SG4 run on wurtzite zinc polonide, +2% biaxial strain in the (0001) plane finished: volume = 31.7 A^3/atom [expt.: unstrained ZnPo (F-43m): volume 31.39 Å³/atom (diffraction)]
HSE06+D3 run on PS3F (Pc), +3.6% biaxial strain in the (100) plane finished: lattice parameter along the a axis = 5.964 angstrom, unit-cell edge length b = 6.754 angstrom, unit-cell edge length c = 7.354 angstrom, ρ = 1.927 g/cm3, nearest-neighbor distance averaged over all atoms = 1.816 angstrom, min. S–1NN distance = 1.888 angstrom